DFT (r2SCAN) predicts that Ac1 Mn1 O6 Pt1 (P312) has an average volume per atom of 13.5 Å³/atom.
r2SCAN+U shifted to the HSE06 gap gives Cl2 Cr3 H6 Ni1 O6 (R-3m) an ordinary index n<sub>o</sub> at 589 nm (E ⊥ c) of 1.79 and a refractive index n in the crystallographic c direction at λ = 589 nm of 1.81.
DFT (r2SCAN) predicts that Al1 Pd3 Sc4 (P4/mmm) has an optical dielectric constant (real part, 633 nm) of -4.3 and an ε″(633 nm) of 11.
DFT (r2SCAN) predicts that Al5 Cr1 Fe6 (Cmmm) has a bare plasma frequency ω<sub>pl</sub> of 2.39 eV, a r.m.s. Fermi speed of 2.26 ×10⁵ m/s, a product of resistivity and mean free path of 20.7 ×10⁻¹⁶ Ω m², a lowest plasma frequency ω<sub>p</sub> of 1.19 eV, a maximum plasma frequency of 3.13 eV and a best-axis ρλ of 13.0 ×10⁻¹⁶ Ω m².
DFT (r2SCAN) gives Ag1 Co4 Ti5 (P4/mmm) an electric field gradient V<sub>zz</sub> at Ag of -3.48 ×10²¹ V/m² and an EFG asymmetry parameter η at the Ag site of 0.00.
As measured, Ni1 Pt1 (P4/mmm) has a formation enthalpy of -19 kJ/mol (298 K, calorimetry). DFT (r2SCAN) predicts that Ni1 Pt1 (Pmmn) has a formation enthalpy of -0.07 eV atom⁻¹.
r2SCAN+rVV10 predicts that C6H2Cl4InN2S4 (Cmcm) has an unsigned quadrupole coupling constant (QCC) of N of 3.18 MHz, a highest-frequency N NQR line of 2.76 MHz, an electric field gradient V<sub>zz</sub> at H of 2.72 ×10²¹ V/m², an EFG asymmetry parameter η at the H site of 0.08, an unsigned quadrupole coupling constant (QCC) of H of 0.188 MHz and a highest-frequency H NQR line of 0.144 MHz.
hybrid DFT (HSE06) predicts that TlBr<sub>3</sub> (thallium(III) bromide) (C2/m) has a calculated VBM–CBM gap of 2.37 eV.
DFT (r2SCAN) predicts that Al1 Hf2 Rh5 (Pbam) has an electric field gradient V<sub>zz</sub> at Hf of 2.71 ×10²¹ V/m², an EFG asymmetry parameter η at the Hf site of 0.46, an unsigned quadrupole coupling constant (QCC) of Hf of 221 MHz, a highest-frequency Hf NQR line of 46.3 MHz, an electric field gradient V<sub>zz</sub> at Al of 1.44 ×10²¹ V/m² and an EFG asymmetry parameter η at the Al site of 0.71.
DFT (r2SCAN) predicts that Ba2 Ga1 Pd4 Sb3 (P-4m2) has a density of states at the Fermi level with spin-orbit coupling of 0.56 per eV per atom.
DFT (r2SCAN) predicts that O6 Po1 Pt1 Sr1 (P312) has a mean Bader effective charge Q<sub>B</sub> of Sr of 1.71 e, a mean Bader effective charge Q<sub>B</sub> of Pt of 1.72 e, a mean Bader effective charge Q<sub>B</sub> of Po of 2.84 e and a mean Bader effective charge Q<sub>B</sub> of O of -1.05 e.
DFT (r2SCAN) gives TiIrZn2 (Pmmn) a density of states at the Fermi level with spin-orbit coupling of 0.40 per eV per atom and a binding energy per atom relative to free atoms (SOC included) of 4.02 eV atom⁻¹.
r2SCAN+U+rVV10 predicts that Cl5 Co1 Hg1 Tl1 (C2/c) has an effective mass of electrons of 2.00 m0.
DFT (r2SCAN) predicts that Nb2Cu2GeSi (P4mm) has a mean Nb Bader volume of 15.1 Å3, a mean Cu Bader volume of 11.8 Å3, a mean Ge Bader volume of 16.8 Å3 and a mean Si Bader volume of 15.3 Å3.
r2SCAN+rVV10 gives C<sub>18</sub>H<sub>8</sub>F<sub>2</sub>S<sub>2</sub> (P2<sub>1</sub>/c) a formation enthalpy of -0.09 eV atom⁻¹.
DFT (r2SCAN) predicts that Cu2 Fe1 Ni4 (C2/m) has a formation enthalpy of 0.01 eV atom⁻¹.
DFT (r2SCAN) predicts that N5 Na3 Si3 (P-1) has a mean Na Bader volume of 8.5 Å3, a mean Si Bader volume of 3.5 Å3 and a mean N Bader volume of 18.9 Å3.
hybrid DFT (HSE06) predicts that C<sub>11</sub>H<sub>12</sub>N<sub>6</sub>O<sub>3</sub> (Cc) has a calculated VBM–CBM gap of 4.15 eV.
Experimentally, AgSbO3 (Fd-3m) has a volume of 13.44 Å³/atom (298 K, diffraction). DFT (r2SCAN) predicts that AgSbO3 (C2/m) has an average volume per atom of 14.1 Å³/atom.
DFT (r2SCAN) predicts that ScCo6Si6 (P6/mmm) has a mean Bader effective charge Q<sub>B</sub> of Sc of 1.56 e, a mean Bader effective charge Q<sub>B</sub> of Co of -0.45 e and a mean Bader effective charge Q<sub>B</sub> of Si of 0.19 e.
r2SCAN+rVV10 gives S4 Sn3 (C2/m) a K/μ of 1.87, a v<sub>l</sub> of 3.78 km s⁻¹, a transverse wave speed c<sub>T</sub> of 2.11 km s⁻¹, a mean acoustic wave velocity of 2.35 km s⁻¹, a Debye temperature (Θ<sub>D</sub>) of 242 K and a minimum lattice thermal conductivity of 0.53 W/(m K).
r2SCAN shifted to the HSE06 gap gives CsNaHgF6 (P312) an ordinary index n<sub>o</sub> at 589 nm (E ⊥ c) of 1.74 and a refractive index n in the crystallographic c direction at λ = 589 nm of 1.73.
DFT (r2SCAN) predicts that As6 Hf1 Sc5 (C2/m) has a 44 component of the elastic stiffness tensor in Voigt notation of 80.8 GPa, a 55 component of the elastic stiffness tensor in Voigt notation of 80.2 GPa, a 66 component of the elastic stiffness tensor in Voigt notation of 66.9 GPa, a 15 component of the elastic stiffness tensor in Voigt notation of -18.9 GPa, a 25 component of the elastic stiffness tensor in Voigt notation of 19.4 GPa and a 35 component of the elastic stiffness tensor in Voigt notation of 0.1 GPa.
DFT (r2SCAN) predicts that Al1 Fe1 Pt1 (Cmcm) has an elastic shear modulus of 76.3 GPa, a Young's modulus of elasticity of 201 GPa, a Poisson coefficient of 0.32, a calculated density of 11.3 g/cc, a bulk modulus of 186 GPa and a universal elastic anisotropy index of 1.6.
r2SCAN+rVV10 gives Au2 Bi2 Sb1 (R-3m) an incompressibility of 81 GPa.
DFT (r2SCAN) predicts that Al3 Pt1 Sn2 Y3 (P-62m) has an imaginary part of the dielectric constant due to interband transitions at 3 eV of 19 and an imaginary part of the dielectric constant due to interband transitions at 5 eV of 7.6.
DFT (r2SCAN) gives Li2CaTa2O7 (Pnma) a formation enthalpy of -3.05 eV atom⁻¹.
DFT (r2SCAN) gives P1 Se5 Ti4 (C2/m) a first-neighbor distance r(Ti–P) of 2.42 angstrom and a first-neighbor distance r(Ti–Se) of 2.53 angstrom.
DFT (r2SCAN) gives Ge1 La1 Ni1 Si2 (I4mm) a mean La Bader volume of 20.4 Å3, a mean Ni Bader volume of 14.8 Å3, a mean Ge Bader volume of 19.4 Å3 and a mean Si Bader volume of 16.6 Å3.
DFT (r2SCAN) predicts that CmCd3P3 (P63/mmc) has an energy above the convex hull of 0.0 meV per atom, a cohesive energy of 3.04 eV atom⁻¹, a calculated density of 6.81 g/cc, a net magnetisation of 0.00 μB per formula unit and a formation energy with SOC of -0.585 eV atom⁻¹.
DFT (r2SCAN) predicts that LaSi (lanthanum monosilicide) (Cmcm) has a maximum spin moment within an atomic sphere of 0.16 μ_B.
DFT (r2SCAN) predicts that Ac1 B1 O5 Si1 (P3<sub>1</sub>21) has an electric field gradient V<sub>zz</sub> at Ac of -40.8 ×10²¹ V/m², an EFG asymmetry parameter η at the Ac site of 0.18, an electric field gradient V<sub>zz</sub> at Si of 4.10 ×10²¹ V/m², an EFG asymmetry parameter η at the Si site of 0.96, an electric field gradient V<sub>zz</sub> at B of 0.46 ×10²¹ V/m² and an EFG asymmetry parameter η at the B site of 0.67.